Computed values

| Compound | Symmetry | Case | Method | V/N [Å^3/atom] | measured |
|---|---|---|---|---|---|
| BaAuF7 | P-1, no. 2 | - | r²SCAN | 14.6 | - |
| Rh2Pt4GeSi | Cm, no. 8 | ISPIN = 1 | r²SCAN | 14.6 | - |
| BaAlSiH | P3m1, no. 156 | - | GGA-PBE | 21.2 | - |
| CsCuF4 | I4/mcm | - | r²SCAN+rVV10 | 18.6 | - |
| K2S2O7 | P1 | - | r²SCAN | 16.2 | K2S2O7 (C2/c): volume = 14.95 Å³/atom (diffraction) |
| HgO | P4122 | - | r²SCAN+rVV10 | 16.9 | HgO (Imm2): volume = 16.13 Å³/atom (diffraction) |
| OsGa2Al | P42/mnm, no. 136 | - | GGA-PBE | 18.2 | - |
| ScNi2B2 | I4/mmm, no. 139 | - | r²SCAN+rVV10 | 10.0 | - |
| MgFeF6 | P-1, no. 2 | - | r²SCAN+U | 12.0 | - |
| soda niter (NaNO3) | - | - | r²SCAN+rVV10 | 11.8 | volume = 12.50 Å³/atom (diffraction) |
| K2LiMgH6 | Fm-3m, no. 225 | - | r²SCAN | 12.8 | - |
| Ta2WB5 | Amm2, no. 38 | - | GGA-PBE | 9.8 | - |